DFT results

| compound | space group | functional | volume [Å3/atom] | observed |
|---|---|---|---|---|
| chalcopyrite ZnGeP2 | I-42d | optB88-vdW | 20.5 | volume 20.05 Å³/atom (diffraction) |